Within rev-vdW-DF2, InGa5Te3Se3 (Cm) is found to have an energy of formation of -0.41 eV per atom.
A neutral Zr-on-vanadium antisite (Zr$_{\mathrm{V}}$) in ZrVF$_{6}$ (I4/mmm, no. 139) (periodic cell with 32 atoms) was studied in DFT-r2SCAN, where its mean outward shift of the defect site's first shell of neighbours equals 0.020 Å and its largest shift of a host atom equals 0.073 Å.
Within DFT-PBEsol, a (10-10)-oriented film of RuCoCu (thickness ~9 Å, Pd replacing the outermost Cu atoms) is found to have a mean distance to the nearest neighbour of 2.454 Å, a height between the outermost atoms of 8.261 Å and a distance from a replaced site to the nearest atom of the rest of the film of 2.549 Å.
LaVO$_{4}$ (P2$_{1}$/c, no. 14) was studied in DD-r2SCANH, where its calculated widest gap near the Fermi level equals 6.260 eV and its calculated gap between filled and empty levels equals 6.260 eV. In experiments on it, the optical gap is 3.4 eV (roughly, from a Tauc plot that assumes an indirect gap, at room temperature, by diffuse reflectance, on a polycrystal).
SnNi$_{2}$Se$_{3}$(0001) surface (P-3m1, no. 164) (10.1 Å thick layer) was studied in PBEsol+DMFT, where its largest lasting moment of a d shell in the paramagnet equals 0.322 μB, its largest instantaneous moment of a d shell equals 1.098 μB and its mass enhancement of the quasiparticles equals 1.297.
Within AM05, a neutral Ge-on-Zr antisite (Ge$_{\mathrm{Zr}}$) (site 1 of 2) in Zr$_{2}$TiGeO$_{8}$ (P1, no. 1) (36-site supercell, all Δμ = 0 relative to the elemental phases) (remark: doubtful: it includes the strain energy of another functional's geometry) is found to have a defect formation energy of 5.47 eV.
Within DFT-r2SCAN, a neutral vacancy on the Ru sublattice (V$_{\mathrm{Ru}}$) (site 2 of 2) in Mo$_{2}$RuTe$_{4}$ (P1, no. 1) (28-site supercell, all Δμ = 0 relative to the elemental phases) is found to have a defect formation energy of 2.44 eV.
A Se-on-As substitution (Se$_{\mathrm{As}}$) (site 6 of 7) in ordered Ga$_{0.625}$Al$_{0.375}$P$_{0.125}$As$_{0.875}$ (P1, no. 1) (site fraction 1/14) was studied in DFT-HSE06, where its calculated widest gap near the Fermi level equals 1.742 eV and its calculated gap between filled and empty levels equals 0.000 eV.
RuCo$_{4}$Ni$_{3}$(110) surface (Pmm2, no. 25) (10.1 Å thick layer) was studied in DFT-HSE06, where its net moment equals 1.52 μB per atom.
TiVMoCo(110) surface (F-43m, no. 216) (8.4 Å thick layer) was studied in DFT-PBEsol, where its density of states within about 0.2 eV of the Fermi level equals 0.924 states/eV per atom.
SrLa$_{4}$Pt$_{4}$ (I4/m, no. 87) was studied in DFT-PBEsol, where its lowest optical phonon at the zone centre (negative if imaginary) equals 44.89 cm⁻¹.
Within DFT-HSE06, a Cd-on-Zn substitution (Cd$_{\mathrm{Zn}}$) (site 7 of 7) in Zn$_{7}$S$_{4}$Te$_{3}$ (R3m, no. 160) (site fraction 1/21) is found to have a calculated widest gap near the Fermi level of 0.986 eV and a calculated gap between filled and empty levels of 0.986 eV.